Q: What does DFT-PBEsol give for tetragonal LiAlO2 (lithium aluminum oxide) (I-42d) (remark: without LO-TO splitting)?
A: The maximum zone-center phonon frequency (no LO-TO splitting) is 759 1/cm.

Task: estimate the DFT (LDA) result for NaLiS2 (P-6m2) (remark: doubtful: this method may have relaxed the cell to another structure than the given one; without LO-TO splitting).
Answer: maximum zone-center phonon frequency (no LO-TO splitting) 433 1/cm

Task: estimate the PET-MAD-S 1.6 (machine-learned potential) result for monoclinic VNO (P21/c) (remark: without LO-TO splitting).
Answer: maximum zone-center phonon frequency (no LO-TO splitting) 776 1/cm

Task: estimate the PET-OMat-S (machine-learned potential) result for trigonal YInW2O8 (P-3m1) (remark: without LO-TO splitting).
Answer: maximum zone-center phonon frequency (no LO-TO splitting) 942 1/cm

Task: estimate the DFT-PBEsol result for orthorhombic TaNbFe (Imma) (remark: without LO-TO splitting).
Answer: maximum zone-center phonon frequency (no LO-TO splitting) 348 1/cm

Q: What does PET-OMat-S (machine-learned potential) give for trigonal Be2PbS3 (P-3m1) (remark: without LO-TO splitting)?
A: The maximum zone-center phonon frequency (no LO-TO splitting) is 424 1/cm.

Q: What does PET-OMAD-S (machine-learned potential) give for V2Al (I4/mmm) (remark: without LO-TO splitting)?
A: The maximum zone-center phonon frequency (no LO-TO splitting) is 343 1/cm.

Q: What does DFT-PBEsol give for Sr2AsCl (R-3m) (+3% biaxial strain in the (0001) plane, other dimensions held) (remark: without LO-TO splitting)?
A: The maximum zone-center phonon frequency (no LO-TO splitting) is 152 1/cm.

Task: estimate the SevenNet-0+D3(BJ) (machine-learned potential) result for monoclinic In2Ga2S3Se (Cm) (under biaxial strain of +1% in the (100) plane) (remark: without LO-TO splitting).
Answer: maximum zone-center phonon frequency (no LO-TO splitting) 307 1/cm

Task: estimate the PET-OMat-S (machine-learned potential) result for trigonal In4B2As3Sb3 (P3m1) (using the Ga4B2As3Sb3 cell parameters) (remark: without LO-TO splitting).
Answer: maximum zone-center phonon frequency (no LO-TO splitting) 626 1/cm

Task: estimate the DFT-PBEsol result for orthorhombic YSF (yttrium fluorosulfide) (Pnma) (-3% (001) biaxial strain, out-of-plane dimension fixed) (remark: without LO-TO splitting).
Answer: maximum zone-center phonon frequency (no LO-TO splitting) 460 1/cm

Q: What does DFT-PBEsol give for hexagonal CsRbY2O4 (P-6m2) (using the CsRbLa2O4 cell parameters) (remark: without LO-TO splitting)?
A: The maximum zone-center phonon frequency (no LO-TO splitting) is 424 1/cm.

Task: estimate the HSE12s result for tetragonal MoCrN (P4/nmm) (using the NbCrN cell parameters) (remark: without LO-TO splitting).
Answer: maximum zone-center phonon frequency (no LO-TO splitting) 550 1/cm

Q: What does PET-OMat-S (machine-learned potential) give for tetragonal MgCdSc8Zr2 (I4/mmm) (under biaxial strain of +0.8% in the (110) plane) (remark: without LO-TO splitting)?
A: The maximum zone-center phonon frequency (no LO-TO splitting) is 240 1/cm.

Q: What does DFT-r2SCAN give for hexagonal Cd2MgS3 (P63mc) (remark: without LO-TO splitting)?
A: The maximum zone-center phonon frequency (no LO-TO splitting) is 387 1/cm.

Task: estimate the DFT-PBEsol result for L12 Mn3Ge (Pm-3m) (+2% biaxial strain in the (001) plane) (remark: without LO-TO splitting).
Answer: maximum zone-center phonon frequency (no LO-TO splitting) 306 1/cm

Q: What does PET-OMat-S (machine-learned potential) give for Li2LaS3 (P-3m1) (remark: without LO-TO splitting)?
A: The maximum zone-center phonon frequency (no LO-TO splitting) is 251 1/cm.

Q: What does DFT-PBEsol give for delafossite AgInO2 (R-3m) (-1% uniaxial strain along [11-20]) (remark: without LO-TO splitting)?
A: The maximum zone-center phonon frequency (no LO-TO splitting) is 603 1/cm.
When unstrained AgInO2 (3-layer polytype, R-3m) is measured, the highest zone-centre phonon is 614 cm⁻¹ (powder, Raman).

Q: What does DFT-r2SCAN give for VPt (P4/mmm) (-1% biaxial strain in the (001) plane) (remark: without LO-TO splitting)?
A: The maximum zone-center phonon frequency (no LO-TO splitting) is 234 1/cm.

Q: What does DFT-PBEsol give for trigonal Mo3Cu2Al3 (P3m1) (remark: without LO-TO splitting)?
A: The maximum zone-center phonon frequency (no LO-TO splitting) is 353 1/cm.

Task: estimate the MACE-MPA-0 (machine-learned potential) result for cubic Pt3Mg (Pm-3m) (remark: without LO-TO splitting).
Answer: maximum zone-center phonon frequency (no LO-TO splitting) 245 1/cm

Q: What does rVV10 give for trigonal WPtS3Se (P3m1) (remark: without LO-TO splitting)?
A: The maximum zone-center phonon frequency (no LO-TO splitting) is 330 1/cm.

Q: What does MACE-MPA-0 (machine-learned potential) give for tetragonal TiRhAg2 (I4/mmm) (remark: without LO-TO splitting)?
A: The maximum zone-center phonon frequency (no LO-TO splitting) is 213 1/cm.

Task: estimate the DFT-HSE06 result for cubic CaZnSn (F-43m) (remark: without LO-TO splitting).
Answer: maximum zone-center phonon frequency (no LO-TO splitting) 203 1/cm

Q: What does DFT-HSE06 give for hexagonal ScGa2 (P6/mmm) (remark: without LO-TO splitting)?
A: The maximum zone-center phonon frequency (no LO-TO splitting) is 236 1/cm.

Q: What does DFT-r2SCAN give for tetragonal Rh3CuNi4 (P4/mmm) (using the Rh3CuAl4 cell parameters) (remark: without LO-TO splitting)?
A: The maximum zone-center phonon frequency (no LO-TO splitting) is 221 1/cm.

Task: estimate the r2SCAN+D4 result for Cs3K2AuSb2 (R-3m) (remark: without LO-TO splitting).
Answer: maximum zone-center phonon frequency (no LO-TO splitting) 162 1/cm

Task: estimate the DFT-PBEsol result for monoclinic BaSr2NiO4 (C2/c) (remark: without LO-TO splitting).
Answer: maximum zone-center phonon frequency (no LO-TO splitting) 625 1/cm

Task: estimate the DFT-r2SCAN result for Zn2Cu (P4/nmm) (-3.6% biaxial strain in the (001) plane, other dimensions held) (remark: without LO-TO splitting).
Answer: maximum zone-center phonon frequency (no LO-TO splitting) 253 1/cm

Task: estimate the MACE-MPA-0+D3(BJ) (machine-learned potential) result for VS2IBr (P-1) (remark: doubtful: it relaxed to a cell whose proportions differ from the given one's by over 8%; without LO-TO splitting).
Answer: maximum zone-center phonon frequency (no LO-TO splitting) 563 1/cm

Q: What does MACE-MPA-0 (machine-learned potential) give for orthorhombic Ti3NiPd2Ge3 (Amm2) (+3% axial strain in the [100] direction) (remark: without LO-TO splitting)?
A: The maximum zone-center phonon frequency (no LO-TO splitting) is 256 1/cm.

Q: What does PET-MAD-S 1.6 (machine-learned potential) give for monoclinic HgBeZn2S2Se2 (P2) (+3% shear, axes [001] and [010]) (remark: without LO-TO splitting)?
A: The maximum zone-center phonon frequency (no LO-TO splitting) is 488 1/cm.